Simulation summary

According to DFT-r2SCAN, Li1 Nb3 O8 (space group P21/c) has a mean atomic volume of 11.5 Å³ per atom. In experiments on Li1 Nb3 O8 (P21/c), the volume is 11.39 Å³/atom (diffraction).